In experiments on unstrained Mn3P (I-4), the volume is 12.13 Å³/atom (diffraction). Within SevenNet-l3i5 (machine-learned potential), Mn₃P [I-4] (-0.8% [001] uniaxial strain) is found to have an average volume per atom of 10.9 Å3/atom.

Mg3TeSe2 [Immm] (-2% biaxial strain in the (010) plane) was studied in GGA-PBEsol, where its average volume per atom equals 21.4 Å3/atom.

Ni₂CaAs₂ [P4/nmm] (-1.5% biaxial strain parallel to (001)) was studied in r²SCAN, where its average volume per atom equals 16.0 Å3/atom.

Ga₃NbZr₄ [I4/mmm] was studied in PET-OMat-S (machine-learned potential), where its average volume per atom equals 19.4 Å3/atom.

Measurements on C2H6Cd (P21/c) at ambient pressure find a volume of 11.16 Å³/atom (150 K, diffraction). Within r2SCAN+D3(BJ), C₂H₆Cd [P2₁/c] (at 1 GPa) is found to have an average volume per atom of 9.2 Å3/atom.

Within SevenNet-0 (machine-learned potential), NiCo₄Rh₃ [Pmm2] is found to have an average volume per atom of 12.2 Å3/atom.

InCr [P4/nmm] was studied in SCAN+rVV10 (remark: not the ground state; doubtful), where its average volume per atom equals 16.9 Å3/atom.

Sn₄Hg₂La₃ [C2/m] was studied in HSEsol+SOC, where its average volume per atom equals 28.1 Å3/atom.